{"formula": "Ag₂ZrTe₃", "sg": "C2/m", "xc": "HSE06", "highest principal lattice thermal conductivity at 300 K from the Peierls–Boltzmann equation with the HSE06 hybrid functional [W/m-K]": 1.14, "increase in lattice thermal conductivity on isotopic purification at 300 K (HSE06) [%]": 0.3}
{"formula": "CuSbS3", "sg": "R-3", "case": "temperature: 300", "xc": "HSE06+D3", "highest principal lattice thermal conductivity at 300 K from the Peierls–Boltzmann equation with the HSE06 hybrid functional [W/m-K]": 15.38, "κL,avg (300 K, isotopically pure, BTE, HSE06) [W/m-K]": 11.17, "four-phonon scattering rate normalized to the total rate for heat-carrying phonons at 300 K (BTE at the HSE06 level) [%]": 9.7, "phonon mean free path at 50% cumulative lattice thermal conductivity at 300 K (BTE, HSE06) [nm]": 103.2, "κph(300 K) along a from HSE06 Boltzmann transport calculations [W/m-K]": 15.38, "κph,b (300 K, HSE06 BTE) [W/m-K]": 15.38}
{"formula": "KCuZrS₃", "sg": "Cmcm", "xc": "HSE06", "highest principal lattice thermal conductivity at 300 K from the Peierls–Boltzmann equation with the HSE06 hybrid functional [W/m-K]": 3.50}
{"formula": "MgP₄", "sg": "P2₁/c", "xc": "HSE06", "highest principal lattice thermal conductivity at 300 K from the Peierls–Boltzmann equation with the HSE06 hybrid functional [W/m-K]": 9.28}
{"formula": "Mg₂Ga₂Te₅", "sg": "C2", "case": "temperature: 300, grain: 50", "xc": "HSE06", "highest principal lattice thermal conductivity at 300 K from the Peierls–Boltzmann equation with the HSE06 hybrid functional [W/m-K]": 5.05, "κL,avg (300 K, isotopically pure, BTE, HSE06) [W/m-K]": 3.90, "four-phonon scattering rate normalized to the total rate for heat-carrying phonons at 300 K (BTE at the HSE06 level) [%]": 9.4, "phonon mean free path at 50% cumulative lattice thermal conductivity at 300 K (BTE, HSE06) [nm]": 87.5, "κph(300 K) along a from HSE06 Boltzmann transport calculations [W/m-K]": 4.75, "κph,b (300 K, HSE06 BTE) [W/m-K]": 3.59}
{"formula": "KScSi2O6", "sg": "C2/c", "xc": "HSE06", "highest principal lattice thermal conductivity at 300 K from the Peierls–Boltzmann equation with the HSE06 hybrid functional [W/m-K]": 9.25}
{"formula": "TiFeCoAl", "sg": "F-43m", "case": "temperature: 300", "xc": "HSE06", "highest principal lattice thermal conductivity at 300 K from the Peierls–Boltzmann equation with the HSE06 hybrid functional [W/m-K]": 91.32, "κL,avg (300 K, isotopically pure, BTE, HSE06) [W/m-K]": 109.30, "four-phonon scattering rate normalized to the total rate for heat-carrying phonons at 300 K (BTE at the HSE06 level) [%]": 7.0, "phonon mean free path at 50% cumulative lattice thermal conductivity at 300 K (BTE, HSE06) [nm]": 77.9, "κph(300 K) along a from HSE06 Boltzmann transport calculations [W/m-K]": 91.32, "κph,b (300 K, HSE06 BTE) [W/m-K]": 91.32}
{"formula": "rhombohedral YOF", "sg": "R-3m", "xc": "HSE06", "highest principal lattice thermal conductivity at 300 K from the Peierls–Boltzmann equation with the HSE06 hybrid functional [W/m-K]": 7.05}
{"formula": "Ca3SbN", "sg": "Pm-3m", "xc": "HSE06", "highest principal lattice thermal conductivity at 300 K from the Peierls–Boltzmann equation with the HSE06 hybrid functional [W/m-K]": 6.85, "bulk-normalised phonon thermal conductivity κph/κph,bulk at grain size d = 50 nm and T = 300 K (HSE06) [%]": 64.9}
{"formula": "quartz (SiO₂)", "sg": "P3₂21", "case": "temperature: 300", "xc": "HSE06", "highest principal lattice thermal conductivity at 300 K from the Peierls–Boltzmann equation with the HSE06 hybrid functional [W/m-K]": 6.24, "κL,avg (300 K, isotopically pure, BTE, HSE06) [W/m-K]": 4.77, "four-phonon scattering rate normalized to the total rate for heat-carrying phonons at 300 K (BTE at the HSE06 level) [%]": 29.0, "phonon mean free path at 50% cumulative lattice thermal conductivity at 300 K (BTE, HSE06) [nm]": 4.7, "κph(300 K) along a from HSE06 Boltzmann transport calculations [W/m-K]": 3.99, "κph,b (300 K, HSE06 BTE) [W/m-K]": 3.99, "measured": "thermal conductivity 6.2 W/(m K) (α-quartz, single crystal, in the basal plane, 293 K)"}
{"formula": "Mg2ZnO3", "sg": "Immm", "case": "temperature: 300", "xc": "HSE06", "highest principal lattice thermal conductivity at 300 K from the Peierls–Boltzmann equation with the HSE06 hybrid functional [W/m-K]": 18.81, "κL,avg (300 K, isotopically pure, BTE, HSE06) [W/m-K]": 17.08, "four-phonon scattering rate normalized to the total rate for heat-carrying phonons at 300 K (BTE at the HSE06 level) [%]": 9.7, "phonon mean free path at 50% cumulative lattice thermal conductivity at 300 K (BTE, HSE06) [nm]": 195.7, "κph(300 K) along a from HSE06 Boltzmann transport calculations [W/m-K]": 18.81, "κph,b (300 K, HSE06 BTE) [W/m-K]": 15.15}
{"formula": "CdGeAsP", "sg": "I212121", "xc": "HSE06", "highest principal lattice thermal conductivity at 300 K from the Peierls–Boltzmann equation with the HSE06 hybrid functional [W/m-K]": 9.72, "increase in lattice thermal conductivity on isotopic purification at 300 K (HSE06) [%]": 1.92}
{"formula": "Ca₄HgSe₅", "sg": "R3m", "xc": "HSE06", "highest principal lattice thermal conductivity at 300 K from the Peierls–Boltzmann equation with the HSE06 hybrid functional [W/m-K]": 1.79}
{"formula": "NiHfBr₆", "sg": "R3", "case": "temperature: 300", "xc": "HSE06+D3", "remark": "without scattering by spins", "highest principal lattice thermal conductivity at 300 K from the Peierls–Boltzmann equation with the HSE06 hybrid functional [W/m-K]": 1.91, "κL,avg (300 K, isotopically pure, BTE, HSE06) [W/m-K]": 1.48, "κph(300 K) along a from HSE06 Boltzmann transport calculations [W/m-K]": 1.91, "κph,b (300 K, HSE06 BTE) [W/m-K]": 1.91, "c-axis lattice thermal conductivity at 300 K from the Boltzmann transport equation with HSE06 [W/m-K]": 0.60}
{"formula": "Cu₂MgO₄", "sg": "I4₁/amd", "xc": "HSE06", "highest principal lattice thermal conductivity at 300 K from the Peierls–Boltzmann equation with the HSE06 hybrid functional [W/m-K]": 47.51}
{"formula": "Ca5Al2Sb6", "sg": "Pbam", "xc": "HSE06", "highest principal lattice thermal conductivity at 300 K from the Peierls–Boltzmann equation with the HSE06 hybrid functional [W/m-K]": 2.41}
{"formula": "Nb₂O₅", "sg": "C2", "xc": "HSE06", "highest principal lattice thermal conductivity at 300 K from the Peierls–Boltzmann equation with the HSE06 hybrid functional [W/m-K]": 4.22}
{"formula": "Ba₃(BO₃)P", "sg": "P6₃/mmc", "xc": "HSE06", "highest principal lattice thermal conductivity at 300 K from the Peierls–Boltzmann equation with the HSE06 hybrid functional [W/m-K]": 1.58}
{"formula": "ScV₂O₆", "sg": "P2₁", "case": "temperature: 300", "xc": "HSE06", "remark": "without scattering by spins", "highest principal lattice thermal conductivity at 300 K from the Peierls–Boltzmann equation with the HSE06 hybrid functional [W/m-K]": 4.06, "κL,avg (300 K, isotopically pure, BTE, HSE06) [W/m-K]": 3.19, "κph(300 K) along a from HSE06 Boltzmann transport calculations [W/m-K]": 2.60, "κph,b (300 K, HSE06 BTE) [W/m-K]": 2.93, "c-axis lattice thermal conductivity at 300 K from the Boltzmann transport equation with HSE06 [W/m-K]": 4.05}
{"formula": "TiS3", "sg": "P21/m", "case": "temperature: 300", "xc": "HSE06+D3", "highest principal lattice thermal conductivity at 300 K from the Peierls–Boltzmann equation with the HSE06 hybrid functional [W/m-K]": 19.46, "κL,avg (300 K, isotopically pure, BTE, HSE06) [W/m-K]": 11.11, "four-phonon scattering rate normalized to the total rate for heat-carrying phonons at 300 K (BTE at the HSE06 level) [%]": 11.1, "phonon mean free path at 50% cumulative lattice thermal conductivity at 300 K (BTE, HSE06) [nm]": 33.5, "κph(300 K) along a from HSE06 Boltzmann transport calculations [W/m-K]": 11.24, "κph,b (300 K, HSE06 BTE) [W/m-K]": 19.46, "measured": "thermal conductivity 3.5 W/(m K) (polycrystal, 95% dense, laser flash diffusivity from 323 K)"}
{"formula": "SrZn₂As₂", "sg": "P-3m1", "xc": "HSE06", "highest principal lattice thermal conductivity at 300 K from the Peierls–Boltzmann equation with the HSE06 hybrid functional [W/m-K]": 5.10}
{"formula": "Cu2GaAlO4", "sg": "P-3m1", "xc": "HSE06", "highest principal lattice thermal conductivity at 300 K from the Peierls–Boltzmann equation with the HSE06 hybrid functional [W/m-K]": 51.96}
{"formula": "CeCdV₂O₈", "sg": "I-4m2", "case": "temperature: 300", "xc": "HSE06", "highest principal lattice thermal conductivity at 300 K from the Peierls–Boltzmann equation with the HSE06 hybrid functional [W/m-K]": 3.00, "κL,avg (300 K, isotopically pure, BTE, HSE06) [W/m-K]": 2.78, "four-phonon scattering rate normalized to the total rate for heat-carrying phonons at 300 K (BTE at the HSE06 level) [%]": 15.4, "phonon mean free path at 50% cumulative lattice thermal conductivity at 300 K (BTE, HSE06) [nm]": 8.0, "κph(300 K) along a from HSE06 Boltzmann transport calculations [W/m-K]": 2.67, "κph,b (300 K, HSE06 BTE) [W/m-K]": 2.67}
{"formula": "Ag₃Ga₃SiSe₈", "sg": "P-4", "case": "temperature: 300", "xc": "HSE06", "highest principal lattice thermal conductivity at 300 K from the Peierls–Boltzmann equation with the HSE06 hybrid functional [W/m-K]": 1.19, "κL,avg (300 K, isotopically pure, BTE, HSE06) [W/m-K]": 1.14, "four-phonon scattering rate normalized to the total rate for heat-carrying phonons at 300 K (BTE at the HSE06 level) [%]": 19.9, "phonon mean free path at 50% cumulative lattice thermal conductivity at 300 K (BTE, HSE06) [nm]": 68.9, "κph(300 K) along a from HSE06 Boltzmann transport calculations [W/m-K]": 1.19, "κph,b (300 K, HSE06 BTE) [W/m-K]": 1.19}
{"formula": "CsTbTe₄", "sg": "P4/nbm", "xc": "HSE06", "highest principal lattice thermal conductivity at 300 K from the Peierls–Boltzmann equation with the HSE06 hybrid functional [W/m-K]": 1.22}
{"formula": "huntite-type NdGa₃(BO₃)₄", "xc": "HSE06", "highest principal lattice thermal conductivity at 300 K from the Peierls–Boltzmann equation with the HSE06 hybrid functional [W/m-K]": 5.52, "increase in lattice thermal conductivity on isotopic purification at 300 K (HSE06) [%]": 1.73}
{"formula": "Mg₃In₂S₆", "sg": "R3", "xc": "HSE06", "highest principal lattice thermal conductivity at 300 K from the Peierls–Boltzmann equation with the HSE06 hybrid functional [W/m-K]": 5.24}
{"formula": "GaAl3As4", "sg": "P-43m", "xc": "HSE06", "highest principal lattice thermal conductivity at 300 K from the Peierls–Boltzmann equation with the HSE06 hybrid functional [W/m-K]": 48.89}
{"formula": "BaTi₄O₉", "sg": "Pmmn", "xc": "HSE06", "highest principal lattice thermal conductivity at 300 K from the Peierls–Boltzmann equation with the HSE06 hybrid functional [W/m-K]": 3.36}
{"formula": "trirutile ZnTa₂O₆", "case": "temperature: 300", "xc": "HSE06", "highest principal lattice thermal conductivity at 300 K from the Peierls–Boltzmann equation with the HSE06 hybrid functional [W/m-K]": 4.66, "κL,avg (300 K, isotopically pure, BTE, HSE06) [W/m-K]": 4.39, "four-phonon scattering rate normalized to the total rate for heat-carrying phonons at 300 K (BTE at the HSE06 level) [%]": 13.3, "phonon mean free path at 50% cumulative lattice thermal conductivity at 300 K (BTE, HSE06) [nm]": 11.2, "κph(300 K) along a from HSE06 Boltzmann transport calculations [W/m-K]": 4.66, "κph,b (300 K, HSE06 BTE) [W/m-K]": 4.66}
{"formula": "ErAgTe₂", "sg": "P-42₁m", "case": "temperature: 300", "xc": "HSE06", "highest principal lattice thermal conductivity at 300 K from the Peierls–Boltzmann equation with the HSE06 hybrid functional [W/m-K]": 1.23, "κL,avg (300 K, isotopically pure, BTE, HSE06) [W/m-K]": 1.23, "four-phonon scattering rate normalized to the total rate for heat-carrying phonons at 300 K (BTE at the HSE06 level) [%]": 11.0, "phonon mean free path at 50% cumulative lattice thermal conductivity at 300 K (BTE, HSE06) [nm]": 32.2, "κph(300 K) along a from HSE06 Boltzmann transport calculations [W/m-K]": 1.23, "κph,b (300 K, HSE06 BTE) [W/m-K]": 1.23}
{"formula": "α-SmB₃O₆", "xc": "HSE06", "highest principal lattice thermal conductivity at 300 K from the Peierls–Boltzmann equation with the HSE06 hybrid functional [W/m-K]": 7.39}